According to WC, a (001) film of Ba4PbAt4 (about 11 Å thick (on the ordered crystal's own axes), with I for the outermost At) has a calculated energy gap of 0.49 eV.

According to PBEsol, tetragonal AgAuCuPd [P4mm] (remark: without LO-TO splitting) has a highest Γ-point phonon frequency of 222 1/cm.

At the PBEsol level, tetragonal AlSb₂Ti₅(101) [I4/mcm] (thickness t = 6.9 Å) shows a surface formation energy of 1.81 J/m².

At the HSE06 level, Cu on the Ag site (CuAg) in tetragonal AgIn₂Nb [P4/mmm] (site fraction 1/8) shows a near-Fermi-level density of states (DOS, window half-width ≈ 0.4 eV) of 0.226 states/eV per atom.

According to PBEsol, the (001) surface of Mg2YGa4 [C2/c] (5.7 Å film) has a surface formation energy of 0.96 J/m².

According to r²SCAN, rhombohedral Hf₂Mg₃(112̄0) [R3̄m] (thickness t = 9.5 Å) has a mean distance to the closest neighbouring atom of 3.053 Å, a slab thickness d between the centres of the outermost atoms of 7.977 Å and a minimum interatomic distance of 2.917 Å.

According to PBEsol, cubic IrTi₂V [Fm3̄m] has a near-Fermi-level density of states (DOS, window half-width ≈ 0.4 eV) of 1.089 states/eV per atom, a DOS spin polarization near E_F of -31.95 %, a largest local magnetic moment (spin contribution) of 1.101 μ_B, a magnetocrystalline anisotropy energy E_MCA (positive favors an easy axis) of 0.000 meV per atom, a magnetocrystalline anisotropy energy density (positive for an easy axis) of 0.000 MJ/m³ and an orbital moment of the most magnetic element of 0.005 μ_B.

At the SG4 level, delta′-NTi₂ [I4₁/amd] (remark: doubtful: it includes the strain energy of another functional's geometry) shows an enthalpy of formation of -1.41 eV atom⁻¹. When NTi2 (P42/mnm) is measured, the formation enthalpy is -397.4 kJ/mol (handbook value quoted as experimental).

According to HSE06, rhombohedral CoIrLa₆(101̄0) [R3̄] (thickness t = 7.8 Å) has a near-Fermi-level density of states (DOS, window half-width ≈ 0.2 eV) of 0.932 states/eV per atom.

At the PBEsol level, a neutral Cd antisite on the Zr site (CdZr) in tetragonal CdZr [P4/nmm] (supercell of 36 atoms, under cadmium-rich conditions) shows a defect formation energy of 0.11 eV.

According to N12-SX, cubic AlCuIrNb(110) [F4̄3m] (thickness t = 4.3 Å) has a vacuum work function of 4.46 eV.

According to HSE06, Ta substituting for Ti in γ-TiCu [P4/nmm] (1 in 16) has a near-Fermi-level density of states (DOS, window half-width ≈ 0.4 eV) of 0.415 states/eV per atom.